{"formula": "Co6NbTa", "sg": "P-6m2", "case": "uniaxial strain ∥ [0001]: -1.2%", "xc": "PW91", "density of states within about 0.2 eV of the Fermi level [states/eV per atom]": 0.913}
{"formula": "SSeSn", "sg": "P63mc", "xc": "PBE+D3(BJ)", "density [g/cm³]": 5.555, "mean distance to the nearest neighbour [Å]": 2.709, "lattice constant a [Å]": 3.718, "lattice constant c [Å]": 11.47, "mean distance from the Sn site to its 6 nearest neighbours [Å]": 2.723}
{"formula": "HfSSe3Sn", "case": "ultrathin sheet", "xc": "PET-OMat-S+D3(BJ) (machine-learned potential)", "lowest optical phonon at the zone centre (negative if imaginary) [cm⁻¹]": 38.91}
{"formula": "Bi2Te3", "case": "sheet, +1% biaxial strain in its plane", "xc": "HSE06@PBE", "ionization potential [eV]": 5.75}
{"formula": "CuAu-ordered GaInP2", "sg": "P-4m2", "case": "(001) biaxial strain, ε_∥ = +3%, ε_⊥ = 0", "observed": "unstrained Ga0.5In0.5P (alloy, F-43m): band gap 1.9 eV (298 K, direct, random alloy (disordered Ga/In))", "xc": "HSE06@PBE", "calculated band gap [eV]": 1.10}
{"formula": "LiHSbNbO6", "sg": "R3", "xc": "SevenNet-l3i5+D3(BJ) (machine-learned potential)", "formation energy [eV/atom]": -1.75}
{"formula": "CaO4Zn3", "sg": "R3m", "xc": "PBEsol", "remark": "doubtful", "mean electronic relative permittivity": 4.826, "long-wavelength refractive index (mean over directions)": 2.197}
{"formula": "CuBiSe2", "sg": "P3m1", "xc": "PBEsol", "remark": "doubtful", "mean Fermi velocity [10⁵ m/s]": 3.830}
{"formula": "rock salt zirconium nitride", "observed": "C44 138 GPa (295 K, neutron scattering)", "xc": "RPBE", "elastic constant C44 [GPa]": 114.0}
{"formula": "Ge2SSe", "sg": "R-3m", "xc": "PET-OMat-S (machine-learned potential)", "lowest optical phonon at the zone centre (negative if imaginary) [cm⁻¹]": -116.7}
{"formula": "CGePb2", "sg": "P3m1", "xc": "LDA", "lowest optical phonon at the zone centre (negative if imaginary) [cm⁻¹]": 26.59}
{"formula": "MoGe2", "sg": "Pnma", "case": "+3.6% uniaxial strain along [100]", "observed": "unstrained MoGe2 (phase not stated): band gap 0 eV (metallic, no gap)", "xc": "PBE", "calculated band gap [eV]": 0.00}
{"formula": "LaY3Pt4Bi4", "sg": "Cm", "xc": "PBEsol", "lattice constant a [Å]": 15.72, "lattice constant b [Å]": 4.741, "lattice constant c [Å]": 8.211, "density [g/cm³]": 11.14, "mean distance to the nearest neighbour [Å]": 2.865, "β of the conventional cell [°]": 100.0}
{"formula": "PbSnBi2", "sg": "R3m", "xc": "LDA", "formation energy [eV/atom]": 0.10}
{"formula": "Na2S4SiSr", "sg": "P-42c", "xc": "PET-MAD-S 1.6 (machine-learned potential)", "volume [Å³/atom]": 25.6}
{"formula": "ScAl5N6", "sg": "C2/m", "case": "-2% uniaxial strain along [010]", "xc": "PBEsol", "remark": "without LO-TO splitting", "highest zone-center phonon [cm-1]": 768}